tetragonal BiTaS4 [I41/a, #88] | MACE-MPA-0 (machine-learned potential) | average volume per atom 24 Å3/atom
rhombohedral H3OBr [R3m, #160] | rVV10 (remark: doubtful: it relaxed to a cell whose proportions differ from the given one's by over 8%) | average volume per atom 13 Å3/atom
rhombohedral Ca2CoPt3 [R-3m, #166] | HISS (remark: not the ground state) | average volume per atom 18 Å3/atom
eta-AuSn4 [Ccce], -0.8% biaxial strain in the (001) plane | r²SCAN+D3(BJ) | average volume per atom 25 Å3/atom; vs measured: unstrained AuSn4 (Aea2): volume 24.84 Å³/atom (diffraction)
rhombohedral MgCdHg3Se5 [R3m, #160] | DFT (PBEsol) | average volume per atom 28 Å3/atom
orthorhombic Cd3Se2Te [Imm2, #44] | Stillinger-Weber (force field) | average volume per atom 30 Å3/atom
tetragonal Gd2BiO2 [I4/mmm, #139], +1% [001] uniaxial strain | MACE-MPA-0 (machine-learned potential) | average volume per atom 21 Å3/atom
GaAlB2Sb4 [Amm2] | OFR2 | average volume per atom 23 Å3/atom
CsMgAuTe2 [Cmme] | AM05 | average volume per atom 36 Å3/atom
orthorhombic Mg4STe3 [Pmn21, #31] | DFT (PBEsol) | average volume per atom 30 Å3/atom
Ba3SeO6 [R-3] | PET-OMat-S+D3(BJ) (machine-learned potential) | average volume per atom 16 Å3/atom
tetragonal TlInCd2F4Cl2 [I4mm, #107], P = 1 GPa | DFT-LDA | average volume per atom 19 Å3/atom
Zr2FeRh [Cmmm] | DFT (r2SCAN) | average volume per atom 17 Å3/atom
Cd4MgTe5 [I-4m2] | DFT-LDA | average volume per atom 33 Å3/atom
tetragonal Y3Ag2Ga [P4/mmm, #123] | rev-vdW-DF2 | average volume per atom 23 Å3/atom
tetragonal Cs2SCl4Br2 [I4/mmm, #139] | DFT (PBEsol) | average volume per atom 30 Å3/atom
cubic magnesium fluoride (MgF2) [Pa-3, #205] | DFT (PBEsol) | average volume per atom 10 Å3/atom; vs measured: MgF2 (P42/mnm): volume 10.73 Å³/atom (diffraction)
orthorhombic Ca2CuAuZn4Sn2 [Amm2, #38] | HISS+SOC | average volume per atom 21 Å3/atom
monoclinic ZnCd5Se6 [C2, #5] | PET-OMat-S (machine-learned potential) | average volume per atom 26 Å3/atom
zircon-type calcium chromate | DFT (PBEsol) | average volume per atom 14 Å3/atom; vs measured: volume 13.89 Å³/atom (diffraction)
trigonal TiNbSe4 [P-3m1, #164] | rev-vdW-DF2 | average volume per atom 22 Å3/atom
tetragonal ZrCuAg2 [I-4m2, #119] | r²SCAN-L | average volume per atom 17 Å3/atom
tetragonal BaRuNiGe2 [I-4m2, #119] | SevenNet-0 (machine-learned potential) (remark: doubtful: it relaxed to a cell whose proportions differ from the given one's by over 8%) | average volume per atom 21 Å3/atom
ilmenite-type magnesium metagermanate [R-3, #148], -2% [0001] uniaxial strain | DFT (r2SCAN) | average volume per atom 10 Å3/atom; vs measured: unstrained MgGeO3 (R-3): volume 9.67 Å³/atom (diffraction)
orthorhombic Hf3TiPb2 [Fmm2, #42] | OFR2 | average volume per atom 22 Å3/atom
tetragonal Nb2VMo [P4/mmm, #123] | DFT (r2SCAN) | average volume per atom 16 Å3/atom
orthorhombic W3MoC4 [Cmm2, #35] | mBEEF | average volume per atom 10 Å3/atom
hexagonal Ti2CuAg3 [P-6m2, #187] | hybrid DFT (HSE06) | average volume per atom 16 Å3/atom
rhombohedral Al5P2As2Sb [R3m, #160] | PBE0 | average volume per atom 23 Å3/atom
orthorhombic sodium carbide (NaC) [Immm, #71] | hybrid DFT (HSE06) | average volume per atom 18 Å3/atom; vs measured: volume 18.05 Å³/atom (diffraction)
hexagonal TiSTe [P-6m2, #187] | rVV10 | average volume per atom 23 Å3/atom
orthorhombic BaSrAl4S4Se4 [C222, #21], P = 4 GPa | DFT (PBEsol) | average volume per atom 23 Å3/atom